Simulation summary

Q: What does r2SCAN give for HgAl4As4S (space group R3m) (on the lattice of HgGa4As4S) (remark: without LO-TO splitting)?
A: The highest-frequency Γ mode without LO–TO splitting is 464 cm⁻¹.

Q: What does PET-OMAD-S (machine-learned potential) give for PtBiS (space group P2_13) (remark: without LO-TO splitting)?
A: The highest-frequency Γ mode without LO–TO splitting is 267 cm⁻¹.

Task: estimate the PBEsol result for CsKPdH2 (space group R3m) (remark: without LO-TO splitting).
Answer: highest-frequency Γ mode without LO–TO splitting 1776 cm⁻¹

Task: estimate the PET-OMat-S (machine-learned potential) result for V2Zn2C (space group R-3m) (remark: without LO-TO splitting).
Answer: highest-frequency Γ mode without LO–TO splitting 694 cm⁻¹

Q: What does r2SCAN give for PtTe5 (space group P2/m) (+3.38% shear strain between [010] and [100]) (remark: without LO-TO splitting)?
A: The highest-frequency Γ mode without LO–TO splitting is 161 cm⁻¹.

Task: estimate the PET-OMat-S (machine-learned potential) result for ZnO (space group P3m1) (remark: without LO-TO splitting).
Answer: highest-frequency Γ mode without LO–TO splitting 520 cm⁻¹
As measured, ZnO (P63mc) has a highest zone-centre phonon of 551.7 cm⁻¹ (single crystal, 10 K, inelastic neutron scattering).

Task: estimate the HSE06 result for Cu2ZrP2 (space group P-3m1) (remark: without LO-TO splitting).
Answer: highest-frequency Γ mode without LO–TO splitting 345 cm⁻¹

Q: What does PET-OMAD-S (machine-learned potential) give for Au5Sn (space group R32) (remark: without LO-TO splitting)?
A: The highest-frequency Γ mode without LO–TO splitting is 132 cm⁻¹.

Task: estimate the CHGNet 0.3.0 (machine-learned potential) result for Ir4Cu3 (space group R3) (at 5 GPa) (remark: without LO-TO splitting).
Answer: highest-frequency Γ mode without LO–TO splitting 197 cm⁻¹

Task: estimate the r2SCAN result for NiPtF6 (space group R-3) (-1.5% biaxial strain in the (10-10) plane) (remark: without LO-TO splitting).
Answer: highest-frequency Γ mode without LO–TO splitting 592 cm⁻¹

Task: estimate the MACE-MPA-0 (machine-learned potential) result for W2IrNi (space group Pmm2) (remark: without LO-TO splitting).
Answer: highest-frequency Γ mode without LO–TO splitting 181 cm⁻¹

Task: estimate the PET-OMat-S (machine-learned potential) result for TiNb2Ru (space group F-43m) (at 9 GPa) (remark: without LO-TO splitting).
Answer: highest-frequency Γ mode without LO–TO splitting 260 cm⁻¹